Simulation summary

Crystal  Space group  System  Theory  Remark  Result  experimental value
alpha-cesium chloride  -  +0.5% biaxial strain in the (001) plane  DFT (LDA)  -  mean high-frequency relative permittivity 3.156  unstrained CsCl (Pm-3m): electronic permittivity = 2.6 (square of refractive index)
chalcopyrite magnesium silicon phosphide  -  +1.6% uniaxial strain along [001]  DFT (PBEsol)  doubtful  mean high-frequency relative permittivity 8.835; static refractive index n(0) averaged over directions 2.972  unstrained MgSiP2 (I-42d): electronic permittivity = 7.423 (single crystal, in the basal plane, ellipsometry)
CdZnS2  P3m1  +2% uniaxial strain along [0001], other dimensions held  DFT (PBEsol)  doubtful  mean high-frequency relative permittivity 6.247; static refractive index n(0) averaged over directions 2.499  -
zinc blende ZnSe  -  -  DFT (LDA)  doubtful  mean high-frequency relative permittivity 7.562; static refractive index n(0) averaged over directions 2.750  electronic permittivity = 6, refractive index = 2.66 (wavelength given as 500-600 nm)
zinc blende boron phosphide  -  -  DFT (PBEsol)  -  mean high-frequency relative permittivity 9.306; static refractive index n(0) averaged over directions 3.051; linear birefringence (e-ray index minus o-ray index) 0.000  electronic permittivity = 8.2 (zinc-blende), refractive index = 3.26 (at 514.5 nm, 298 K, Brewster angle)
trigonal PbGe2C3  P3m1, no. 156  -  DFT (PBEsol)  doubtful  mean high-frequency relative permittivity 10.63; static refractive index n(0) averaged over directions 3.261  -
rhombohedral cesium oxide  R-3m, no. 166  -  DFT (PBE)  doubtful  mean high-frequency relative permittivity 4.607  -
vacancy-ordered double perovskite potassium hexabromoplatinate(IV)  Fm-3m, no. 225  -  DFT (PBE)  doubtful  mean high-frequency relative permittivity 3.908; static refractive index n(0) averaged over directions 1.977  -